Calculated properties

ZrTaAlC (space group P-6m2)
functional: SCAN+rVV10
mean atomic volume: 15.4 Å^3/atom

Sn5GeSi4C2 (space group Cm)
functional: GGA-PBEsol
mean atomic volume: 21.5 Å^3/atom

MgLaAg2Hg2 (space group P-3m1)
functional: GGA-PBEsol
mean atomic volume: 22.4 Å^3/atom

L12 TiPd3 (space group Pm-3m), +0.75% biaxial strain in the (111) plane
functional: GGA-PBEsol
mean atomic volume: 14.6 Å^3/atom
measured: unstrained TiPd3 (Pm-3m): volume = 13.94 Å³/atom (diffraction)

RbCaH2F (space group P4/mmm)
functional: r²SCAN+D3(BJ)
mean atomic volume: 17.6 Å^3/atom

SnGeSeTe (space group P21/m), +1% uniaxial strain along [010]
functional: r²SCAN+rVV10
mean atomic volume: 28.2 Å^3/atom

Hf2CN (space group I41/amd)
functional: DFT-LDA
mean atomic volume: 11.6 Å^3/atom

hexagonal Mn3Ge, +2.4% biaxial strain in the (0001) plane
functional: HISS
mean atomic volume: 17.7 Å^3/atom

InScAl3N5 (space group R3m), -2.4% uniaxial strain along [0001]
functional: DFT-LDA
mean atomic volume: 11.7 Å^3/atom

Cd2HgS2Te (space group P3m1)
functional: DFT-LDA
mean atomic volume: 27.0 Å^3/atom

ScTiP2 (space group P4/mmm)
functional: GGA-PBEsol
mean atomic volume: 16.4 Å^3/atom

CoAl2Cu (space group P4/mmm)
functional: PET-OMat-S (machine-learned potential)
mean atomic volume: 12.4 Å^3/atom

Rb2AgSb (space group Cmcm)
functional: vdW-DF-cx
mean atomic volume: 36.7 Å^3/atom

InGa3As4 (space group Pmm2), +0.5% biaxial strain in the (010) plane
functional: AM05
mean atomic volume: 24.8 Å^3/atom

hexagonal-diamond Ge (space group P63/mmc), +1% uniaxial strain along [1-100]
functional: rSCAN
mean atomic volume: 23.0 Å^3/atom
measured: unstrained Ge (Fd-3m): volume = 22.64 Å³/atom (298 K, diffraction)

TiTa2Nb3N6 (space group P3m1)
functional: r²SCAN+D3(BJ)
mean atomic volume: 10.5 Å^3/atom

MnFe2ZnN (space group P4/mmm), -1% biaxial strain in the (110) plane
functional: HSE06 hybrid DFT
mean atomic volume: 11.8 Å^3/atom

Cu2NbAs2 (space group P-3m1)
functional: GGA-PBEsol
mean atomic volume: 15.9 Å^3/atom

Rb3TaTe2Po2 (space group Fmm2)
functional: WC
mean atomic volume: 42.4 Å^3/atom

Cs2NaAt3 (space group P-3m1)
functional: HSE06 hybrid DFT
mean atomic volume: 53.7 Å^3/atom

IrPt5 (space group C2/m)
functional: GGA-PBEsol
mean atomic volume: 14.9 Å^3/atom

NiIn4Cu2 (space group I4/mmm)
functional: SevenNet-0 (machine-learned potential)
mean atomic volume: 18.6 Å^3/atom

PdIn2 (space group I4/mcm)
functional: BEEF-vdW
mean atomic volume: 21.9 Å^3/atom

CsRb2NbSe3Te (space group Cm)
functional: MACE-MPA-0 (machine-learned potential)
mean atomic volume: 40.9 Å^3/atom